{"compound": "YScIrZn", "system": "(110) film, about 10 Å thick, with Lu for the outermost Sc", "method": "r²SCAN", "mean density of states in a window of roughly ±0.2 eV centred on EF [states/eV per atom]": 0.757}
{"compound": "Ta₂V₂CN₃", "space_group": "P3m1", "method": "HSE12", "computed energy band gap [eV]": 0.00}
{"compound": "Mg2PdAu8", "space_group": "C2/m", "system": "(110) surface, 7.8 Å film", "method": "r²SCAN", "mean density of states in a window of roughly ±0.2 eV centred on EF [states/eV per atom]": 0.304}
{"compound": "NiSn₂(010)", "space_group": "Pnma", "system": "6.0 Å film", "method": "LDA", "remark": "doubtful: it includes the strain energy of another functional's geometry", "surface energy [J/m²]": 0.87}
{"compound": "CoCu₃(112̄0)", "space_group": "P6̄m2", "system": "7.5 Å film", "method": "HSE06", "net magnetic moment μ [μ_B/atom]": 0.49}
{"compound": "YRh₂Sn(101̄0)", "space_group": "P6₃/mmc", "system": "7.7 Å film", "method": "PBEsol", "work function [eV]": 3.91}
{"compound": "Mo2C", "space_group": "Pbcn", "method": "r²SCAN", "a-axis lattice constant [Å]": 4.729, "b-axis lattice constant [Å]": 6.043, "lattice constant c [Å]": 5.211, "mass density [g/cm^3]": 9.095, "average nearest-neighbor distance ⟨dNN⟩ [Å]": 2.096, "minimum interatomic distance [Å]": 2.096, "expt.": "a = 4.737, b = 6.032, c = 5.202 Å (powder XRD, on the paper's own axes), density = 9.18 g/cm³ (β, orthorhombic)"}
{"compound": "hcp Ag", "space_group": "P6₃/mmc", "system": "substitutional manganese, 1 in 36", "method": "PBEsol", "mean density of states in a window of roughly ±0.4 eV centred on EF [states/eV per atom]": 0.311, "electron spin polarization in an energy window around EF [%]": -7.26, "maximum local spin moment [μB]": 4.229}
{"compound": "Zn₆SSe₂Te₃", "space_group": "P3m1", "system": "neutral vacancy on the zinc sublattice (site 1 of 6), 36-atom cell", "method": "r²SCAN", "average outward displacement of the defect's nearest neighbors [Å]": -0.197, "maximum host-atom displacement [Å]": 0.226}
{"compound": "Hf₂Nb₂Ta₃TiC₈", "space_group": "P1", "method": "PBEsol", "E_f [eV/atom]": -0.81}
{"compound": "V₂MoB₆", "space_group": "P6/mmm", "system": "vanadium-site titanium, 1 in 6", "method": "HSE06", "mean density of states in a window of roughly ±0.4 eV centred on EF [states/eV per atom]": 0.289}
{"compound": "U₂N₂S", "space_group": "P3̄m1", "system": "neutral native nitrogen interstitial, 30-atom cell", "method": "HSE06", "total magnetic moment per cell [μB]": 21, "maximum local spin moment [μB]": 1.520}
{"compound": "Mg₂ZrRh(100)", "space_group": "I4/mmm", "system": "8.6 Å film", "method": "PBEsol", "work function [eV]": 3.72}
{"compound": "Pb₃S₂Se(010)", "space_group": "P2₁/m", "system": "9.0 Å film", "method": "r²SCAN", "remark": "doubtful: the cells may differ in a second way, such as a distortion that only some of them made, so their differences needn't come from the stated change", "electron affinity (EA) [eV]": 3.41}
{"compound": "Ca₂MgO₃(001)", "space_group": "Immm", "system": "9.8 Å film", "method": "MS-PBEl", "remark": "doubtful: it includes the strain energy of another functional's geometry", "surface energy [J/m²]": 1.40}
{"compound": "K₃Mg₂ZnAs₃O₁₂", "space_group": "C2", "method": "HSE06", "average distance between Mg and its 4 nearest neighbours [Å]": 1.947, "average distance between Zn and its 4 nearest neighbours [Å]": 1.963}
{"compound": "Zr₂NbIn", "system": "(110) film, about 12 Å thick", "method": "OFR2", "mean density of states in a window of roughly ±0.2 eV centred on EF [states/eV per atom]": 1.151}
{"compound": "ordered W₀.₇₅Mo₀.₂₅O₂", "space_group": "Cm", "method": "AM05", "mean density of states in a window of roughly ±0.4 eV centred on EF [states/eV per atom]": 0.211}
{"compound": "tetragonal Pt₃Al", "space_group": "P4/mbm", "system": "aluminum-site rhodium, 1 in 8", "method": "BLYP", "mean density of states in a window of roughly ±0.4 eV centred on EF [states/eV per atom]": 0.811}
{"compound": "θ-Al2O3", "space_group": "C2/m", "method": "HSE06", "computed width of the largest electronic gap close to EF [eV]": 6.568, "computed electronic gap between occupied and empty levels [eV]": 6.568, "expt.": "band gap = 7.4 eV (θ)"}
{"compound": "ZrNbCo₄", "space_group": "F4̄3m", "system": "zirconium-site tantalum, 1 in 4", "method": "PBEsol+DMFT", "maximum dynamically screened moment of a d shell in the paramagnetic state [μB]": 0.335, "largest unscreened (instantaneous) d-shell local moment [μB]": 1.772}
{"compound": "Zr₅Te₆", "space_group": "P3̄m1", "system": "zirconium-site tungsten (site 2 of 4), 1 in 15", "method": "r²SCAN", "mean density of states in a window of roughly ±0.4 eV centred on EF [states/eV per atom]": 0.594}
{"compound": "Nb4Mo", "system": "(110) film, about 10 Å thick ({310} on the underlying cubic axes)", "method": "AM05", "computed energy band gap [eV]": 0.00}
{"compound": "ordered In₀.₆Al₀.₄P₀.₈As₀.₂", "space_group": "Imm2", "method": "r²SCAN", "volume [Å^3/atom]": 24.0}
{"compound": "MoSi2-type OsAl₂", "method": "sX-LDA", "computed energy band gap [eV]": 0.34}
{"compound": "Au₂Ag₇", "space_group": "P6̄2m", "system": "silver-site zinc (11-fold site), 1 in 21", "method": "HSE06", "substitution energy [eV]": -0.29}
{"compound": "ordered Ag₂CdSi₀.₅Ge₀.₅S₂Se₂", "space_group": "Amm2", "method": "PBEsol", "volume [Å^3/atom]": 23.6}
{"compound": "In2Po5", "space_group": "C2/m", "method": "PET-MAD-S 1.6+D3(BJ) (machine-learned potential)", "lowest optical-branch frequency at the BZ center (negative for an imaginary mode) [cm^-1]": 23.87}
{"compound": "Pb6S5Te", "space_group": "P2/m", "method": "MACE-MPA-0 (machine-learned potential)", "volume [Å^3/atom]": 28.6}
{"compound": "Pt₃AgZn₂", "space_group": "P4/mmm", "system": "neutral vacancy on the zinc sublattice, 24-atom cell", "method": "r²SCAN", "mean density of states in a window of roughly ±0.4 eV centred on EF [states/eV per atom]": 0.350}
{"compound": "G-phase MnAl₁₂", "method": "HSE06", "mean density of states in a window of roughly ±0.4 eV centred on EF [states/eV per atom]": 0.213}
{"compound": "LiFeAl2O6", "space_group": "C2/m", "system": "Co substituting for Fe, 1 in 5", "method": "PBEsol", "remark": "not the ground state", "total magnetic moment per cell [μB]": 14, "maximum local spin moment [μB]": 2.308}